orthorhombic PbNi2O3 (lead nickel oxide) (Cmmm, No. 65) / MACE-MPA-0 (machine-learned potential) (remark: doubtful: it relaxed to a cell whose proportions differ from the given one's by over 8%) / isotropic shear modulus μ (Hill approximation) 53.10 GPa / Hill-averaged Young's modulus 136.1 GPa / ν (Hill average) 0.281 / longitudinal acoustic velocity (polycrystalline average) 4.983 km/s / speed of sound (shear waves, polycrystal) 2.749 km/s / elastic-constant Debye temperature T_D 372.6 K
tetragonal WS3 (tungsten trisulfide) (P4/nmm, No. 129) / DFT (PBE) / relative energy E_rel (reference: P6/mmm structure) -47.64 meV per atom
TaReS2Te2 (P3m1), -1.5% biaxial strain in the (0001) plane / PBE+D3(BJ) / strain component in the direction normal to (0001) 0.774 %
monoclinic As (arsenic) (C2/m, No. 12) / PBE+D3 / V/N 20.1 Å³ per atom; vs expt.: As (R-3m): volume 21.52 Å³/atom (299 K, diffraction)
IrPS (Pmn21) / PET-MAD-S 1.6+D3(BJ) (machine-learned potential) (remark: without LO-TO splitting) / highest Γ-point phonon frequency 487 cm-1
rhombohedral NaAgClBr (R3m, No. 160) / DFT (PBEsol) / V/N 22.8 Å³ per atom
hexagonal Ca2Y2CP2 (P-6m2, No. 187) / PET-MAD-S 1.6 (machine-learned potential) / isotropic shear modulus μ (Hill approximation) 23.01 GPa / Hill-averaged Young's modulus 61.52 GPa / C11 104.1 GPa / C12 69.23 GPa / C13 27.03 GPa / C33 113.4 GPa
tetragonal YSiGeNbS8 (I-4m2, No. 119), -3% biaxial strain in the (001) plane / MACE-MPA-0 (machine-learned potential) / V/N 21.6 Å³ per atom
trigonal TaSnPtS6 (tantalum tin platinum sulfide) (P3m1, No. 156), at 3 GPa / rev-vdW-DF2 / calculated E_g 0.00 eV
TiO2 (P42/nmc) / MACE-MPA-0 (machine-learned potential) / V/N 10.5 Å³ per atom; vs expt.: TiO2 (P42/mnm): volume 10.41 Å³/atom (diffraction)
tetragonal In2PAs (P-4m2, No. 115), +1% biaxial strain in the (001) plane / DFT (PBEsol) / a-axis length 4.266 Å / unit-cell parameter c 5.903 Å / crystallographic density D_x 5.188 g/cm³ / average nearest-neighbour interatomic distance 2.580 Å / shortest In–X distance (X in the first shell) 2.566 Å / longest In–neighbour distance in the first coordination sphere 2.622 Å
cubic Y3AlN4 (yttrium aluminum nitride) (Pm-3m, No. 221) / LAK / calculated E_g 0.37 eV
tetragonal Hf2SnSiO8 (I-4m2, No. 119) / DFT (PBEsol) (remark: without LO-TO splitting) / highest Γ-point phonon frequency 934 cm-1
triclinic In2Al2SbPAs2 (P1, No. 1), P1 order with 67% unlike pairs / r2SCAN meta-GGA / V/N 26.2 Å³ per atom
orthorhombic HfPtGe2 (hafnium platinum germanide) (Pmn21, No. 31), -2% biaxial strain in the (001) plane / r2SCAN meta-GGA / electronic density of states near the Fermi level (within about 0.2 eV) 0.344 states/eV per atom / E_strained − E_unstrained 9.244 meV per atom / mean biaxial stress (tension positive) -4.274 GPa
rhombohedral Li2TaNbO6 (lithium tantalum niobium oxide) (R3, No. 146), +2.4% uniaxial strain along [11-20], other dimensions held / DFT (PBEsol) / hole effective mass (harmonic mean over directions) 2.027 m_0 / E_strained − E_unstrained 3.499 meV per atom / σ_uniaxial (tensile > 0) 4.910 GPa
Zn3SeTe2 (P3m1) / DFT (PBEsol) / hole effective mass (harmonic mean over directions) 0.226 m_0
tetragonal Cd2ZrSnO6 (cadmium zirconium tin oxide) (P4/mmm, No. 123) / DFT-LDA (remark: doubtful) / electronic density of states near the Fermi level (within about 0.2 eV) 0.064 states/eV per atom
tetragonal HfNbCN (P4/mmm, No. 123) / DFT (PBE) / crystallographic density D_x 10.69 g/cm³ / average nearest-neighbour interatomic distance 2.252 Å / a-axis length 3.184 Å / unit-cell parameter c 4.555 Å / average of the 6 shortest interatomic distances from the Hf site 2.260 Å
monoclinic Ti3IrSi4 (titanium iridium silicide) (Pm, No. 6) / MACE-MPA-0 (machine-learned potential) (remark: without LO-TO splitting) / highest Γ-point phonon frequency 372 cm-1
tetragonal Ba2SnTiO6 (barium tin titanium oxide) (P4mm, No. 99), +1.5% shear strain between [001] and [100] / DFT (PBEsol) / electron effective mass 0.51 m_0
tetragonal Sc4GaN5 (scandium gallium nitride) (I4/mmm, No. 139) / SevenNet-l3i5 (machine-learned potential) (remark: without LO-TO splitting) / highest Γ-point phonon frequency 643 cm-1
LiCuBr2 (P-4m2), +1.5% biaxial strain in the (001) plane / PBE+D3(BJ) (remark: without LO-TO splitting) / highest Γ-point phonon frequency 334 cm-1
CSi9 (I-4) / GFN1-xTB (tight binding) (remark: doubtful) / electron effective mass 0.42 m_0
TaIrCo2 (P4/mmm) / r2SCAN+rVV10 / V/N 12.8 Å³ per atom
rhombohedral CdZn3S3Se (R3m, No. 160) / r2SCAN meta-GGA / hole effective mass (harmonic mean over directions) 0.384 m_0
KLiBi2O6 (R32) / SevenNet-l3i5 (machine-learned potential) / V/N 14.2 Å³ per atom
orthorhombic BaSrF2Cl2 (Imma, No. 74), +1.5% uniaxial strain along [001] / r2SCAN meta-GGA / calculated E_g 6.19 eV
tetragonal TiNb2N3 (titanium niobium nitride) (P4/mmm, No. 123), on the lattice of HfNb2N3 / DFT (PBEsol) / electronic density of states near the Fermi level (within about 0.4 eV) 0.505 states/eV per atom
orthorhombic Y3CrO6 (yttrium chromium oxide) (Cmc21, No. 36) / PBE+U / highest spin magnetic moment among all atomic sites 2.920 μ_B
rhombohedral ZnSnAs2 (zinc tin arsenide) (R3m, No. 160) / PET-OMat-S (machine-learned potential) / V/N 26.4 Å³ per atom; vs expt.: ZnSnAs2 (I-42d): volume 25.04 Å³/atom (diffraction)
BeHgZn2Te4 (P-4m2), Pmm2 order with 57% unlike pairs / DFT (PBE) / V/N 30.3 Å³ per atom